DFT results

Mn₂InB₂ (space group Cmmm), (100) surface plane, 7.2 Å thick film by GGA-PBE (remark: doubtful) → E_vac − E_F 4.48 eV
Sb₂O₂BrI (space group P4mm) by GLLB-SC → calculated lowest direct band-gap energy E_dir 2.773 eV
ordered Na₀.₅Li₀.₅Pt₂ (space group F4̄3m), neutral vacant Na site, supercell of 24 atoms by SCAN (remark: doubtful) → density of electronic states g(E) within roughly 0.4 eV on either side of the Fermi level 0.432 states/eV per atom
TaInS₂ (space group P3m1), S-site Br, 1 out of 18 by GGA-PBEsol → a-axis length 3.274 Å, lattice parameter c 8.835 Å, mean distance between the dopant and its 3 nearest neighbours 2.607 Å, per-atom volume change ΔV/V_0 1.523 %
rutile magnesium difluoride, F-site O, +1.5% biaxial strain in the (001) plane, 1/16 doping by SevenNet-0 (machine-learned potential) → ΔE_sub 3.96 eV
wurtz-stannite Li₂CdSnS₄ by PET-OMAD-S (machine-learned potential) → atomic volume 22.3 Å³/atom; vs measured: volume = 22.48 Å³/atom (296 K, diffraction)
Si2CGe (space group Cm) by GGA-PBE → density of electronic states g(E) within roughly 0.4 eV on either side of the Fermi level 0.123 states/eV per atom
PdInSn (space group P3m1), neutral vacant Sn site, 27-atom host supercell, chemical potentials taken from the elemental phases by r²SCAN (remark: doubtful: it includes the strain energy of another functional's geometry) → formation energy E_f 0.51 eV
CsTlClBr (space group P4mm), Pb substituting for Tl, 1 in 8 by DFT-LDA → calculated largest gap near E_F 2.240 eV, calculated highest occupied to lowest unoccupied eigenvalue gap 0.000 eV
ordered Hf₀.₅Zr₀.₅S₂ (space group P2/m) by r2SCAN+D3(BJ) → a-axis length 5.851 Å, b 3.644 Å, lattice parameter c 6.314 Å
Nb₂W₂Mo (space group C2/m), (100) surface plane, 6.5 Å thick film by SevenNet-l3i5 (machine-learned potential) → surface energy per unit area 2.78 J/m^2
SrCl₂ (strontium dichloride) (space group Pnnm) by HSE06@PBE → calculated lowest direct band-gap energy E_dir 6.638 eV; vs measured: SrCl2 (Fm-3m): band gap = 7.5 eV (Cl K and L2)